Simulation summary

| crystal | space group | case | method | mean atomic volume [Å3/atom] | experimental value |
|---|---|---|---|---|---|
| Cd2SeTe | R3m, No. 160 | - | DFT (PBE) | 33.0 | - |
| TiHfCN | P4/mmm, No. 123 | - | DFT (PBE) | 11.2 | - |
| Ba2TiSnO6 | Fm-3m, No. 225 | 6 GPa | PET-OMat-S (machine-learned potential) | 13.4 | - |
| AlB3N4 | Imm2, No. 44 | 2 GPa | PBE+D4 | 9.7 | - |
| Mg4Ta2Se9 | P-3c1, No. 165 | - | SevenNet-0 (machine-learned potential) | 23.5 | - |
| rhombohedral perovskite LaAlO3 | - | under uniaxial strain of +1.5% in the [11-20] direction | DFT (PBEsol) | 10.9 | unstrained LaAlO3 (R-3c): volume = 10.85 Å³/atom (diffraction) |
| HfNbGe2 | R-3m, No. 166 | - | r2SCAN meta-GGA | 18.9 | - |
| WMoN | P2/m, No. 10 | - | WC | 12.0 | - |
| cubic SrTiO3 | - | under uniaxial strain of +2% in the [110] direction | DFT (PBEsol) | 11.9 | unstrained SrTiO3 (Pm-3m): volume = 11.85 Å³/atom (diffraction) |
| Al7P2As5 | R3m | - | r2SCAN meta-GGA | 22.2 | - |
| CdZnGa4O8 | F-43m, No. 216 | - | RPBE | 11.8 | - |
| Sn3S2Se4 | P-3m1, No. 164 | ordered P-3m1 structure with 17% unlike-atom pairs | r²SCAN+D3(BJ) | 25.2 | - |
| Ti2TaWN4 | P3m1, No. 156 | - | DFT (PBEsol) | 10.0 | - |
| CaZn2PSb | P3m1 | - | DFT (PBE) | 22.9 | - |
| Pb2ZrSnO6 | Imm2 | - | r2SCAN meta-GGA | 14.3 | - |
| Ga2AlSb3 | I-4m2, No. 119 | - | DFT-LDA | 28.4 | - |
| LaPd2Sb2 | P4/nmm, No. 129 | -1% isotropic strain within the (100) plane | optB88-vdW | 23.9 | - |
| rock-salt TiN | Fm-3m | - | DFT (PBEsol) | 9.3 | volume = 9.51 Å³/atom (diffraction) |
| HfNb6N7 | R-3m | - | LAK | 11.4 | - |
| KCuTiN2 | P-4m2 | +0.5% biaxial strain in the (001) plane | PET-OMAD-S (machine-learned potential) | 15.6 | - |
| InGaN2 | P3m1, No. 156 | -3% isotropic strain within the (11-20) plane | DFT (PBEsol) | 13.0 | - |
| stannite Cu2MnSnS4 | I-42m | -0.75% biaxial strain in the (001) plane | DFT (PBEsol) | 19.5 | - |
| Cr2MoO9 | P-3m1, No. 164 | - | AM05 | 12.2 | - |
| NbOS | Cmmm, No. 65 | - | MACE-MPA-0 (machine-learned potential) | 15.9 | - |
| AlScN2 | P4/mmm, No. 123 | - | DFT (PBE) | 10.2 | - |
| Ca4Mg7Zn | Amm2, No. 38 | - | DFT (PBEsol) | 26.4 | - |
| Ag2ZnSnS4 | Pmn21 | - | r2SCAN meta-GGA | 23.0 | - |
| GaAlP2 | P3m1, No. 156 | under uniaxial strain of -1% in the [11-20] direction | GFN1-xTB (tight binding) | 21.8 | - |
| HfNb3O8 | Immm | -1% biaxial strain in the (001) plane | DFT (PBE) | 12.0 | - |
| NaScBi2P2 | Pm, No. 6 | - | DFT (PBE) | 25.7 | - |
| CdHgSTe | Pmm2, No. 25 | -0.5% isotropic strain within the (001) plane | PET-MAD-S 1.6 (machine-learned potential) | 30.1 | - |
| Al2B3N4P | Cm | at 3 GPa | rev-vdW-DF2 | 10.7 | - |